1. ScH3O3 (P63/m): PBEsol atomic volume 8 Å3/atom
2. monoclinic MoWSe2Te2 (Pm), shear strain of +1.8% between the [100] and [010] directions: PBE+D3(BJ) mean NN distance 2.610 Å, shortest Mo–neighbor distance in the first coordination shell 2.514 Å, longest center-to-vertex distance in the Mo coordination polyhedron 2.867 Å
3. tetragonal Zr2CaBaO6 (P4/mmm): PBEsol (remark: doubtful: it includes the strain energy of another functional's geometry) E − E(Imm2) 59.98 meV atom⁻¹
4. hexagonal Hg3Ba3As2P (P-6): PBE+SOC DOS near E_F (about ±0.2 eV) 0.413 states/eV per atom
5. orthorhombic TaPb2ScO6 (Pmm2): PBE atomic volume 14 Å3/atom
6. VN (P4/nmm): PBE atomic volume 9 Å3/atom [observed: VN (Fm-3m): volume = 8.77 Å³/atom (diffraction)]
7. hexagonal diamond elemental silicon (P6_3/mmc), +0.5% uniaxial deformation along [1-100]: PBE0 theoretical VBM–CBM gap 1.7 eV [observed: unstrained Si (4-layer polytype, P63/mmc): band gap = 1.2 eV (optical transmission)]
8. orthorhombic AlAgOSe (Pmm2), 0.5 GPa: revPBE+D3(BJ) atomic volume 23 Å3/atom
9. monoclinic Al4PAs2Sb (Cm): PBEsol D_calc 3.601 g cm⁻³, mean NN distance 2.437 Å, length of lattice vector a 13.46 Å, cell length b 4.062 Å, unit-cell edge length c 7.031 Å, conventional unit-cell parameter β 100.0 deg
10. YTiO3 (R-3c): PBEsol net spin moment 0.2 μ_B/atom [observed: YTiO3 (orthorhombic GdFeO3-type perovskite, Pnma): saturation moment per atom = 0.16 μB (single crystal, magnetometry)]
11. rhombohedral VTi4C2N3 (R3m): r2SCAN atomic volume 10 Å3/atom
12. Rh3Co7 (P3m1), -2% biaxial strain in the (0001) plane: PBEsol net spin moment 1.2 μ_B/atom
13. cubic dipotassium hexachlorotungstate (K2WCl6) (Fm-3m), 1 GPa: r2SCAN atomic volume 25 Å3/atom
14. trigonal Ga3InB2N6 (P3m1): PET-OMAD-S (machine-learned potential) heat of formation -0.3 eV per atom
15. orthorhombic AlCuRuNb (Pmmm): MACE-MPA-0 (machine-learned potential) (remark: doubtful: it relaxed to a cell whose proportions differ from the given one's by over 8%) Hill-averaged shear modulus G_H 42.00 GPa, Young's modulus (Voigt–Reuss–Hill average) 117.1 GPa, polycrystalline Poisson's ratio ν (Hill average) 0.394, v_L (polycrystal) 5.445 km s⁻¹, polycrystalline shear wave velocity 2.279 km s⁻¹, Debye temperature (elastic) 314.0 K
16. orthorhombic cobaltous chromate (CoCrO4) (Cmcm): PBEsol DOS near E_F (about ±0.4 eV) 0.491 states/eV per atom, spin polarization near the Fermi level 24.39 %, highest spin magnetic moment among all atomic sites 0.369 Bohr magnetons
17. monoclinic Sn2C3Si3 (Pm): PBE atomic volume 17 Å3/atom
18. SnGe (P63/mmc): rev-vdW-DF2 (remark: doubtful: it relaxed to a cell whose proportions differ from the given one's by over 8%) bulk modulus B 49 GPa
19. monoclinic Mg7HgTe8 (Pm): RPBE CBM effective mass 0.17 m₀
20. orthorhombic SnGeO4 (Cmmm): PBEsol theoretical VBM–CBM gap 1.0 eV
21. monoclinic V3NbSe8 (C2/m): PBEsol D_calc 6.344 g cm⁻³, mean NN distance 2.470 Å, length of lattice vector a 10.95 Å, cell length b 6.674 Å, unit-cell edge length c 6.287 Å, conventional unit-cell parameter β 90.20 deg
22. Cu4SbAs (P4mm), -2% uniaxial strain along [100]: AM05 DOS near E_F (about ±0.2 eV) 0.308 states/eV per atom
23. tetragonal NbVCN (P4/mmm), -1.2% (001) biaxial strain: RPBE DOS near E_F (about ±0.2 eV) 0.517 states/eV per atom, avg. Fermi velocity v_F 5.475 10⁵ m/s
24. trigonal Cr2Hf4CN (P-3m1): PET-OMat-S (machine-learned potential) heat of formation -0.5 eV per atom
25. Ru3Co (P-6m2): PBEsol (remark: doubtful) DOS near E_F (about ±0.2 eV) 1.198 states/eV per atom, avg. Fermi velocity v_F 3.621 10⁵ m/s, highest spin magnetic moment among all atomic sites 0.000 Bohr magnetons, direction-averaged ω_p 6.513 eV, free-carrier plasma energy in the ab plane 6.815 eV, unscreened plasma frequency along c 5.863 eV
26. monoclinic AgLi2F3 (C2/m): PBE theoretical VBM–CBM gap 2.1 eV
27. GeSi6 (R3m): PBE length of lattice vector a 3.893 Å, unit-cell edge length c 66.70 Å, D_calc 2.745 g cm⁻³, mean NN distance 2.374 Å, shortest Ge–neighbor distance in the first coordination shell 2.396 Å, longest center-to-vertex distance in the Ge coordination polyhedron 2.425 Å
28. tetragonal Au2CoSr2O6 (I4/mmm): PBE+U net spin moment 0.0 μ_B/atom
29. trigonal Ga2AlSbAs2 (P3m1), +3% (10-10) biaxial strain: PET-MAD-S 1.6 (machine-learned potential) energy difference ΔE with respect to the unstrained lattice 16.81 meV atom⁻¹, average in-plane normal stress (+ tensile, − compressive) 3.491 GPa
30. In2Sb2SeTe5 (Cm): r2SCAN+rVV10 (remark: doubtful) DOS near E_F (about ±0.2 eV) 0.201 states/eV per atom
31. B2 thallium monochloride: PET-OMat-S (machine-learned potential) atomic volume 30 Å3/atom [observed: volume = 29.68 Å³/atom (diffraction)]
32. trigonal InBNAs (P3m1), in the InBNP lattice: rev-vdW-DF2 DOS near E_F (about ±0.2 eV) 0.377 states/eV per atom